We ran PBEsol on In2AlSbAs2 [P3m1, trigonal] and found that its computed bandgap energy is 0.00 eV.
When Al3In2Ga3N8 [P-4, tetragonal] is calculated with PBE, the E_mix (ref. In5Ga3N8 and Al5Ga3N8, both P-4) is 39.33 meV per atom.
Experimentally, bulk ZnGeP2 (I-42d) has a band gap of 2.2 eV. When chalcopyrite zinc germanium diphosphide(110) surface [I-42d, tetragonal] (7.8 Å thick) is calculated with PBE, the computed bandgap energy is 0.72 eV.
Measurements on BaS2 (C2/c) find a volume of 29.04 Å³/atom (diffraction). We ran MACE-MPA-0+D3(BJ) (machine-learned potential) on BaS2 (barium disulfide) [C2/c, monoclinic] and found that its volume per atom is 29.4 Å^3/atom.
When the (110) surface of HfZrO4 [I41/a] (7.1 Å film) is calculated with r2SCAN, the computed bandgap energy is 4.06 eV.
When Pt6SeS5Te6 [P31m, trigonal] is calculated with r²SCAN+D3(BJ), the density is 9.485 g/cm3, the avg. NN distance rNN is 2.561 Å, the lattice parameter along the a axis is 6.635 Å, the cell length c is 9.990 Å, the S–neighbour distance averaged over the 3 closest atoms is 2.467 Å and the Se–neighbour distance averaged over the 3 closest atoms is 2.553 Å.
When the (100) surface of KAgTe [P4/nmm] (9.4 Å film) is calculated with PBE+D3(BJ), the ionization potential (IP) is 3.24 eV.
We ran PBEsol on a neutral nitrogen-site vacancy (next to 3 Al and 1 In) in In2AlN3 [P3m1, trigonal] (24-atom supercell) and found that its computed largest energy gap near the Fermi level is 0.935 eV and its computed energy gap between occupied and unoccupied states is 0.000 eV.